Simulation summary

formula, symmetry, case, theory, remark, result, measured
rock salt magnesium oxide, -, temperature: 300, Boltzmann equation in r²SCAN+rVV10, -, "direction-averaged lattice thermal conductivity κL at 300 K from dispersion-corrected r2SCAN 62.7 W/(m·K); lattice thermal conductivity along the least conductive direction at 300 K (BTE, r2SCAN) 62.68 W/(m·K); highest-to-lowest directional ratio of lattice thermal conductivity κl at 300 K obtained by solving the BTE with r2SCAN force constants 1.00; r2SCAN BTE mode-averaged phonon linewidth normalized by frequency at 300 K 0.66 %; ratio of coherence conductivity κc to total lattice thermal conductivity κL at 300 K (BTE with the r2SCAN functional) 0.35 %", thermal conductivity = 60 W/(m K) (295 K)
Sr5Bi3O, Pnma, temperature: 300, Boltzmann equation in r²SCAN+rVV10, "without scattering by electrons; metallic, and in good metals electrons carry most of the heat; the lattice part leaves out scattering by electrons, so may be too high", "direction-averaged lattice thermal conductivity κL at 300 K from dispersion-corrected r2SCAN 0.587 W/(m·K); lattice thermal conductivity along the least conductive direction at 300 K (BTE, r2SCAN) 0.52 W/(m·K); highest-to-lowest directional ratio of lattice thermal conductivity κl at 300 K obtained by solving the BTE with r2SCAN force constants 1.28", -
AgZnGaTe₃, I4̄2d, temperature: 300, Boltzmann equation in r²SCAN+rVV10, -, "direction-averaged lattice thermal conductivity κL at 300 K from dispersion-corrected r2SCAN 2.49 W/(m·K); lattice thermal conductivity along the least conductive direction at 300 K (BTE, r2SCAN) 2.07 W/(m·K); highest-to-lowest directional ratio of lattice thermal conductivity κl at 300 K obtained by solving the BTE with r2SCAN force constants 1.31; r2SCAN BTE mode-averaged phonon linewidth normalized by frequency at 300 K 2.19 %", -
ZnIn₂SnP₄, I4̄, temperature: 300, Boltzmann equation in r²SCAN+rVV10, -, "direction-averaged lattice thermal conductivity κL at 300 K from dispersion-corrected r2SCAN 40.7 W/(m·K); lattice thermal conductivity along the least conductive direction at 300 K (BTE, r2SCAN) 38.49 W/(m·K); highest-to-lowest directional ratio of lattice thermal conductivity κl at 300 K obtained by solving the BTE with r2SCAN force constants 1.09; r2SCAN BTE mode-averaged phonon linewidth normalized by frequency at 300 K 0.33 %; ratio of coherence conductivity κc to total lattice thermal conductivity κL at 300 K (BTE with the r2SCAN functional) 0.14 %", -
Y₂PbTe, P4/mmm, temperature: 300, Boltzmann equation in r²SCAN+rVV10, "without scattering by electrons; metallic, and in good metals electrons carry most of the heat; the lattice part leaves out scattering by electrons, so may be too high", "direction-averaged lattice thermal conductivity κL at 300 K from dispersion-corrected r2SCAN 20.7 W/(m·K); lattice thermal conductivity along the least conductive direction at 300 K (BTE, r2SCAN) 20.41 W/(m·K); highest-to-lowest directional ratio of lattice thermal conductivity κl at 300 K obtained by solving the BTE with r2SCAN force constants 1.04", -